Calculated properties

hexagonal PrAuGe (space group P6_3mc, No. 186)
functional: HSEsol
magnetic moment: 0.7 μB/atom

Li2Pb2PSb (space group R3m)
functional: DFT (LDA)
theoretical band gap: 0.0 eV

hexagonal BaPtZn (space group P6_3/mmc, No. 194), -1% [11-20] uniaxial strain
functional: hybrid DFT (HSE06)
density of states within about 0.2 eV of the Fermi level: 0.360 states/eV per atom
energy relative to the unstrained cell: 0.469 meV/atom
uniaxial stress, positive in tension: -0.586 GPa

tetragonal BiGaO2S (space group P4mm, No. 99)
functional: HSE06+BSE
refractive index at 589 nm with excitons: 2.777

purple plague (AuAl2) (space group Fm-3m, No. 225), -0.5% isotropic strain within the (111) plane
functional: PET-OMat-S (machine-learned potential)
remark: without LO-TO splitting
highest zone-center phonon: 236 cm-1

rhombohedral ordered Ba0.5Sr0.5SO4 (space group R-3, No. 148), under an applied pressure of 10 GPa
functional: HSE06+BSE
binding energy of the lowest direct exciton: 1.045 eV
energy of the lowest bright exciton: 7.560 eV
refractive index at 589 nm with excitons: 1.758

orthorhombic NbGa (space group Cmcm, No. 63), -1.5% isotropic strain within the (010) plane
functional: TM
volume: 16 Å³/atom

tetragonal BaMoO4 (space group I4_1/amd, No. 141)
functional: PET-OMAD-S (machine-learned potential)
elastic Debye temperature: 217.6 K
experiment: BaMoO4 (I41/a): Debye temperature = 295 K (calorimetric, relaxation calorimetry at very low temperatures)

half-Heusler ZrPdSn, -1% isotropic strain within the (111) plane
functional: DFT-PBEsol
remark: without LO-TO splitting
highest zone-center phonon: 207 cm-1

tetragonal ordered W0.5Mo0.5Pt (space group P4/mmm, No. 123)
functional: DFT (r2SCAN)
lowest optical phonon at the zone centre (negative if imaginary): 91.65 cm⁻¹

cubic Ca2AuP (space group Fm-3m, No. 225)
functional: r²SCAN+D3(BJ)
hole mass (harmonic mean over directions): 0.101 m_e

Cd3ZnS2Te2 (space group P3m1), at 1.5 GPa
functional: DFT-PBEsol
lowest optical phonon at the zone centre (negative if imaginary): 20.88 cm⁻¹